{"compound": "trirutile Li2TiF6", "system": "-4.5% isotropic strain within the (001) plane", "experimental value": "unstrained Li2TiF6 (trirutile, P42/mnm): a = 4.63 Å", "method": "PBEsol", "unit-cell edge length a [Å]": 4.433, "length of lattice vector c [Å]": 9.179, "D_calc [g/cm^3]": 3.236, "average nearest-neighbor distance ⟨d_NN⟩ [Å]": 1.871, "min. Ti–1NN distance [Å]": 1.849, "longest Ti bond length in the first coordination shell [Å]": 1.873}
{"compound": "orthorhombic Rb2MnTe2", "space_group": "Ibam", "system": "-2.25% isotropic strain within the (001) plane", "experimental value": "Rb2MnTe2 (Ibam): a = 7.667, b = 14.571, c = 6.996 Å (diffraction, on the paper's own axes)", "method": "PBEsol", "unit-cell edge length a [Å]": 7.380, "b-axis length [Å]": 14.20, "length of lattice vector c [Å]": 7.075, "D_calc [g/cm^3]": 4.309, "average nearest-neighbor distance ⟨d_NN⟩ [Å]": 3.054, "min. Te–1NN distance [Å]": 2.711}
{"compound": "trigonal MgZnO2", "space_group": "P3m1", "method": "PBE", "unit-cell edge length a [Å]": 3.300, "length of lattice vector c [Å]": 5.208, "D_calc [g/cm^3]": 4.114, "average nearest-neighbor distance ⟨d_NN⟩ [Å]": 1.996, "min. O–1NN distance [Å]": 1.985, "longest O bond length in the first coordination shell [Å]": 2.010}
{"compound": "zinc-blende InAs", "space_group": "F-43m", "system": "+1% uniaxial strain along [111]", "experimental value": "unstrained InAs (F-43m): a = 6.06 Å (300 K), density = 5.67 g/cm³", "method": "PBEsol", "unit-cell edge length a [Å]": 6.099, "D_calc [g/cm^3]": 5.557, "average nearest-neighbor distance ⟨d_NN⟩ [Å]": 2.638, "min. As–1NN distance [Å]": 2.638, "longest As bond length in the first coordination shell [Å]": 2.648, "mean transverse strain ε_trans [%]": -0.246}
{"compound": "monoclinic Er3FeSi3", "space_group": "C2/m", "method": "PBE", "unit-cell edge length a [Å]": 10.40, "b-axis length [Å]": 4.129, "length of lattice vector c [Å]": 13.38, "angle between the a and c axes of the conventional cell [°]": 111.1}
{"compound": "monoclinic Mn2Fe3Ni5", "space_group": "P2/m", "system": "+1.5% isotropic strain within the (001) plane", "method": "PBE", "unit-cell edge length a [Å]": 6.334, "b-axis length [Å]": 2.637, "length of lattice vector c [Å]": 7.327, "D_calc [g/cm^3]": 7.956, "average nearest-neighbor distance ⟨d_NN⟩ [Å]": 2.507, "min. Ni–1NN distance [Å]": 2.489}
{"compound": "hexagonal close-packed Ir", "system": "-1% isotropic strain within the (0001) plane", "experimental value": "unstrained Ir (Fm-3m): density = 22.5 g/cm³ (given as specific gravity)", "method": "r2SCAN", "unit-cell edge length a [Å]": 2.708, "length of lattice vector c [Å]": 4.468, "D_calc [g/cm^3]": 22.49, "average nearest-neighbor distance ⟨d_NN⟩ [Å]": 2.708, "min. Ir–1NN distance [Å]": 2.708, "longest Ir bond length in the first coordination shell [Å]": 2.727}
{"compound": "brannerite-type MnV2O6", "system": "-1% isotropic strain within the (010) plane", "experimental value": "MnV2O6 (C2/m): a = 9.301, b = 3.532, c = 6.752 Å (powder XRD, on the paper's own axes)", "method": "PBEsol", "unit-cell edge length a [Å]": 9.174, "b-axis length [Å]": 3.519, "length of lattice vector c [Å]": 6.493, "D_calc [g/cm^3]": 4.375, "average nearest-neighbor distance ⟨d_NN⟩ [Å]": 1.762, "min. Mn–1NN distance [Å]": 1.962}
{"compound": "Cd2AsI", "space_group": "P-6m2", "method": "r2SCAN", "unit-cell edge length a [Å]": 4.166, "length of lattice vector c [Å]": 7.304, "D_calc [g/cm^3]": 6.453, "average nearest-neighbor distance ⟨d_NN⟩ [Å]": 2.921, "min. I–1NN distance [Å]": 3.264, "longest I bond length in the first coordination shell [Å]": 3.264}
{"compound": "CuPt-type InGaAs2", "method": "PBEsol", "unit-cell edge length a [Å]": 4.156, "length of lattice vector c [Å]": 20.43, "D_calc [g/cm^3]": 5.451, "average nearest-neighbor distance ⟨d_NN⟩ [Å]": 2.500}
{"compound": "rhombohedral GeSi4", "space_group": "R3m", "system": "+3% strain applied along the [0001] axis", "method": "PBEsol", "unit-cell edge length a [Å]": 3.854, "length of lattice vector c [Å]": 48.83, "D_calc [g/cm^3]": 2.934, "average nearest-neighbor distance ⟨d_NN⟩ [Å]": 2.378, "min. Si–1NN distance [Å]": 2.371, "longest Si bond length in the first coordination shell [Å]": 2.447}
{"compound": "trigonal TiMo2PtS8", "space_group": "P3m1", "system": "-2% isotropic strain within the (0001) plane", "method": "PBE+D3(BJ)", "unit-cell edge length a [Å]": 3.163, "length of lattice vector c [Å]": 23.76, "D_calc [g/cm^3]": 5.575, "average nearest-neighbor distance ⟨d_NN⟩ [Å]": 2.396, "min. Pt–1NN distance [Å]": 2.343, "longest Pt bond length in the first coordination shell [Å]": 2.504}
{"compound": "trigonal ZrSnS3Se", "space_group": "P3m1", "system": "-0.75% isotropic strain within the (0001) plane", "method": "r²SCAN+D3(BJ)", "unit-cell edge length a [Å]": 3.667, "length of lattice vector c [Å]": 12.07, "D_calc [g/cm^3]": 4.547, "average nearest-neighbor distance ⟨d_NN⟩ [Å]": 2.581, "min. Sn–1NN distance [Å]": 2.570, "longest Sn bond length in the first coordination shell [Å]": 2.572}
{"compound": "tetragonal TiNbN2", "space_group": "P4/mmm", "system": "+0.75% isotropic strain within the (001) plane", "method": "PBE", "unit-cell edge length a [Å]": 3.097, "length of lattice vector c [Å]": 4.309, "D_calc [g/cm^3]": 6.781, "average nearest-neighbor distance ⟨d_NN⟩ [Å]": 2.154, "min. Ti–1NN distance [Å]": 2.154, "longest Ti bond length in the first coordination shell [Å]": 2.190}
{"compound": "cubic Sn3N4", "space_group": "I-43d", "experimental value": "Sn3N4 (γ, spinel, Fd-3m): density = 7.42 g/cm³", "method": "PBEsol", "unit-cell edge length a [Å]": 7.425, "D_calc [g/cm^3]": 6.688, "average nearest-neighbor distance ⟨d_NN⟩ [Å]": 2.059}
{"compound": "cubic Ba2ZrTiO6", "space_group": "Fm-3m", "system": "-1% strain applied along the [111] axis", "method": "r2SCAN", "unit-cell edge length a [Å]": 8.182, "D_calc [g/cm^3]": 6.183, "average nearest-neighbor distance ⟨d_NN⟩ [Å]": 2.176, "min. Zr–1NN distance [Å]": 2.104, "longest Zr bond length in the first coordination shell [Å]": 2.104, "mean transverse strain ε_trans [%]": 0.243}
{"compound": "HfMoO5", "space_group": "Pmn21", "system": "+2.4% uniaxial strain along [010]", "method": "PBE", "unit-cell edge length a [Å]": 3.853, "b-axis length [Å]": 4.065, "length of lattice vector c [Å]": 13.17, "D_calc [g/cm^3]": 5.707, "average nearest-neighbor distance ⟨d_NN⟩ [Å]": 1.895, "min. Mo–1NN distance [Å]": 1.716}
{"compound": "β-Ga2O3", "space_group": "C2/m", "system": "+1% uniaxial strain along [010]", "experimental value": "Ga2O3 (monoclinic beta, C2/m): a = 12.219, b = 3.04, c = 5.805 Å (ceramic, powder XRD, on the paper's own axes); unstrained Ga2O3 (beta, C2/m): density = 5.88 g/cm³", "method": "PBE", "unit-cell edge length a [Å]": 12.40, "b-axis length [Å]": 3.119, "length of lattice vector c [Å]": 5.886, "D_calc [g/cm^3]": 5.632, "average nearest-neighbor distance ⟨d_NN⟩ [Å]": 1.891, "min. O–1NN distance [Å]": 1.860}
{"compound": "ZrNbTi2O8", "space_group": "C222", "method": "PBE", "unit-cell edge length a [Å]": 5.550, "b-axis length [Å]": 10.03, "length of lattice vector c [Å]": 5.548, "D_calc [g/cm^3]": 4.385, "average nearest-neighbor distance ⟨d_NN⟩ [Å]": 1.995, "min. Zr–1NN distance [Å]": 2.067}
{"compound": "monoclinic Sb4Se3Te3", "space_group": "Pm", "system": "-1% strain applied along the [100] axis", "method": "PBE+D3(BJ)", "unit-cell edge length a [Å]": 11.55, "b-axis length [Å]": 4.113, "length of lattice vector c [Å]": 12.28, "D_calc [g/cm^3]": 6.300, "average nearest-neighbor distance ⟨d_NN⟩ [Å]": 2.777, "min. Sb–1NN distance [Å]": 2.635}
{"compound": "trigonal Ti2S3Te", "space_group": "P3m1", "system": "-1% isotropic strain within the (0001) plane", "method": "PBE+D3(BJ)", "unit-cell edge length a [Å]": 3.330, "length of lattice vector c [Å]": 12.28, "D_calc [g/cm^3]": 4.499, "average nearest-neighbor distance ⟨d_NN⟩ [Å]": 2.474, "min. S–1NN distance [Å]": 2.365, "longest S bond length in the first coordination shell [Å]": 2.444}
{"compound": "monoclinic CsCrP2Se7", "space_group": "C2", "system": "+0.5% strain applied along the [100] axis", "method": "PBE", "unit-cell edge length a [Å]": 9.275, "b-axis length [Å]": 10.28, "length of lattice vector c [Å]": 7.431, "D_calc [g/cm^3]": 3.787, "average nearest-neighbor distance ⟨d_NN⟩ [Å]": 2.397, "min. P–1NN distance [Å]": 2.209}
{"compound": "orthorhombic PdNiTl", "space_group": "Pnma", "method": "PBE", "unit-cell edge length a [Å]": 5.750, "b-axis length [Å]": 3.975, "length of lattice vector c [Å]": 8.585}
{"compound": "hexagonal Ti4CdSnC2", "space_group": "P-6m2", "system": "+2.4% isotropic strain within the (0001) plane", "method": "LDA", "unit-cell edge length a [Å]": 3.151, "length of lattice vector c [Å]": 13.60, "D_calc [g/cm^3]": 6.339, "average nearest-neighbor distance ⟨d_NN⟩ [Å]": 2.324, "min. Sn–1NN distance [Å]": 2.912, "longest Sn bond length in the first coordination shell [Å]": 3.151}
{"compound": "orthorhombic Na2NiSbF7", "space_group": "Imma", "method": "PBE+U", "unit-cell edge length a [Å]": 7.675, "b-axis length [Å]": 10.78, "length of lattice vector c [Å]": 7.723}
{"compound": "tetragonal LaInBi", "space_group": "I41md", "method": "PBE", "unit-cell edge length a [Å]": 4.428, "length of lattice vector c [Å]": 20.40, "D_calc [g/cm^3]": 7.685, "average nearest-neighbor distance ⟨d_NN⟩ [Å]": 3.142}
{"compound": "GdTi2F11", "space_group": "Ibam", "method": "PBE+U", "unit-cell edge length a [Å]": 7.467, "b-axis length [Å]": 9.729, "length of lattice vector c [Å]": 10.52}
{"compound": "rhombohedral KLiBrI", "space_group": "R3m", "system": "pressure: 1.5 GPa", "method": "PBE", "unit-cell edge length a [Å]": 4.312, "length of lattice vector c [Å]": 22.25, "D_calc [g/cm^3]": 3.517, "average nearest-neighbor distance ⟨d_NN⟩ [Å]": 2.985, "average nearest-neighbor distance at the 6-coordinate Li site [Å]": 2.922}
{"compound": "orthorhombic Fe2V4O13", "space_group": "Fmmm", "method": "PBE+U", "unit-cell edge length a [Å]": 3.729, "b-axis length [Å]": 11.87, "length of lattice vector c [Å]": 21.40}
{"compound": "CdSn2CuO4", "space_group": "P4mm", "system": "at 1 GPa", "method": "rev-vdW-DF2", "unit-cell edge length a [Å]": 3.881, "length of lattice vector c [Å]": 8.405, "D_calc [g/cm^3]": 6.262, "average nearest-neighbor distance ⟨d_NN⟩ [Å]": 2.133, "min. O–1NN distance [Å]": 1.959, "longest O bond length in the first coordination shell [Å]": 2.313}
{"compound": "orthorhombic HfGeSi2O8", "space_group": "Imm2", "method": "PBEsol", "unit-cell edge length a [Å]": 6.167, "b-axis length [Å]": 6.395, "length of lattice vector c [Å]": 5.806, "D_calc [g/cm^3]": 6.313, "average nearest-neighbor distance ⟨d_NN⟩ [Å]": 1.814, "min. Si–1NN distance [Å]": 1.752}
{"compound": "NaLiNb2O6", "space_group": "R3", "system": "-1.2% biaxial strain in the (0001) plane", "method": "PBEsol", "unit-cell edge length a [Å]": 5.271, "length of lattice vector c [Å]": 13.91, "D_calc [g/cm^3]": 4.641, "average nearest-neighbor distance ⟨d_NN⟩ [Å]": 1.949, "min. Nb–1NN distance [Å]": 1.879, "longest Nb bond length in the first coordination shell [Å]": 2.107}